Simulation summary

Measurements on SnGeS3 (P21/c) find b = 10.22, c = 6.873 Å (on the paper's own axes). When SnGeS3 (space group No. 14) is calculated with LDA, the a is 7.022 angstrom, the cell length b is 9.827 angstrom, the c is 6.786 angstrom and the β is 105.10 deg.

When MgFe2O4 (spinel, Fd-3m) is measured, the static permittivity is 9.66 (real part at 4.55 GHz). We ran r2SCAN+D3, with HSE06's ε∞ on inverse spinel MgFe2O4 (space group No. 74) (remark: D3 may have made this false) and found that its static dielectric constant ε_0 is 15.7.